{"compound": "ordered Ge₀.₇₅Si₀.₂₅O₂", "space_group": "R3̄", "system": "-1.2% biaxial strain parallel to (0001)", "method": "PBEsol", "a [Å]": 6.445, "cell length c [Å]": 8.225, "crystal density [g/cm^3]": 6.297, "average nearest-neighbor distance [Å]": 1.831, "minimum first-shell distance around Ge [Å]": 1.866, "maximum first-shell bond length around germanium [Å]": 1.947}
{"compound": "VPtTe4", "space_group": "P2/m", "system": "at 8 GPa", "method": "PBEsol", "a [Å]": 5.387, "lattice constant b [Å]": 3.703, "cell length c [Å]": 6.675, "crystal density [g/cm^3]": 9.435, "average nearest-neighbor distance [Å]": 2.632, "minimum first-shell distance around Pt [Å]": 2.629}
{"compound": "KNi₂Se₂", "space_group": "I4/mmm", "method": "PBEsol", "a [Å]": 3.875, "cell length c [Å]": 12.81, "crystal density [g/cm^3]": 5.428, "average nearest-neighbor distance [Å]": 2.542, "minimum first-shell distance around Se [Å]": 2.347, "maximum first-shell bond length around selenium [Å]": 2.347, "lab value": "a = 3.904, c = 13.443 Å (diffraction)"}
{"compound": "WC-type TaN", "method": "PBE", "a [Å]": 2.952, "cell length c [Å]": 2.900, "crystal density [g/cm^3]": 14.79, "average nearest-neighbor distance [Å]": 2.238, "minimum first-shell distance around Ta [Å]": 2.238, "maximum first-shell bond length around tantalum [Å]": 2.238, "lab value": "a = 2.936, c = 2.885 Å (B_h); TaN (phase not stated): density = 13800 kg/m³"}
{"compound": "NbMnC", "space_group": "Pnc2", "system": "uniaxially strained by +2.4% along [001]", "method": "PBEsol", "a [Å]": 5.065, "lattice constant b [Å]": 4.593, "cell length c [Å]": 6.061, "crystal density [g/cm^3]": 7.531, "average nearest-neighbor distance [Å]": 2.046, "minimum first-shell distance around C [Å]": 2.033}
{"compound": "L10 PtFe", "method": "PBEsol", "a [Å]": 3.183, "cell length c [Å]": 2.701, "crystal density [g/cm^3]": 15.23, "average nearest-neighbor distance [Å]": 2.625, "lab value": "a = 2.722, c = 3.7 Å; PtFe (tetraferroplatinum, tetragonal, P4/mmm): density = 15.16 g/cm³"}
{"compound": "Pb2TiRuO6", "space_group": "I4/m", "system": "-0.8% uniaxial strain along [001]", "method": "r2SCAN", "a [Å]": 5.577, "cell length c [Å]": 7.850, "crystal density [g/cm^3]": 8.967, "average nearest-neighbor distance [Å]": 2.105, "minimum first-shell distance around O [Å]": 1.951, "maximum first-shell bond length around oxygen [Å]": 1.986}
{"compound": "Si₇C", "space_group": "C2/m", "system": "+0.75% biaxial strain parallel to (001)", "method": "r2SCAN", "a [Å]": 24.20, "lattice constant b [Å]": 3.674, "cell length c [Å]": 6.344, "crystal density [g/cm^3]": 2.467, "average nearest-neighbor distance [Å]": 2.148, "minimum first-shell distance around C [Å]": 1.959}
{"compound": "Ge5Si3", "space_group": "R3m", "system": "+0.75% uniaxial strain along [0001]", "method": "PBEsol", "a [Å]": 3.935, "cell length c [Å]": 38.85, "crystal density [g/cm^3]": 4.278, "average nearest-neighbor distance [Å]": 2.406, "minimum first-shell distance around Si [Å]": 2.403, "maximum first-shell bond length around silicon [Å]": 2.412}
{"compound": "CuNiRh₄S₈", "space_group": "F4̄3m", "method": "PBE", "a [Å]": 9.797, "crystal density [g/cm^3]": 5.582, "average nearest-neighbor distance [Å]": 2.282}
{"compound": "Li₅Sb", "space_group": "R32", "method": "PBE", "a [Å]": 5.116, "cell length c [Å]": 14.60, "crystal density [g/cm^3]": 2.355, "average nearest-neighbor distance [Å]": 2.884, "minimum first-shell distance around Li [Å]": 2.871, "maximum first-shell bond length around lithium [Å]": 3.112}
{"compound": "Ga₂AlN₃", "space_group": "Immm", "method": "PBEsol", "a [Å]": 2.947, "lattice constant b [Å]": 4.166, "cell length c [Å]": 8.845, "crystal density [g/cm^3]": 6.376, "average nearest-neighbor distance [Å]": 2.066, "minimum first-shell distance around N [Å]": 2.049}
{"compound": "CoRh₂CuAl₈", "space_group": "Cmmm", "method": "PBE", "a [Å]": 5.457, "lattice constant b [Å]": 8.501, "cell length c [Å]": 8.476, "crystal density [g/cm^3]": 4.596, "average nearest-neighbor distance [Å]": 2.500, "minimum first-shell distance around Al [Å]": 2.469}
{"compound": "Ba2YCu5S6", "space_group": "C2/m", "method": "PBE", "a [Å]": 13.87, "lattice constant b [Å]": 4.050, "cell length c [Å]": 10.26, "crystal density [g/cm^3]": 5.037, "average nearest-neighbor distance [Å]": 2.450, "interaxial angle β in the conventional cell [°]": 91.91}
{"compound": "NiAs-type MoN", "space_group": "P6₃/mmc", "method": "PBEsol", "a [Å]": 2.897, "cell length c [Å]": 5.435, "crystal density [g/cm^3]": 9.244, "average nearest-neighbor distance [Å]": 2.155, "lab value": "MoN (hexagonal): density = 9.18 g/cm³ (theoretical density)"}
{"compound": "ordered InP₀.₂As₀.₈", "space_group": "I4̄m2", "method": "r2SCAN", "a [Å]": 4.295, "cell length c [Å]": 30.29, "crystal density [g/cm^3]": 5.379, "average nearest-neighbor distance [Å]": 2.622, "minimum first-shell distance around As [Å]": 2.638, "maximum first-shell bond length around arsenic [Å]": 2.640}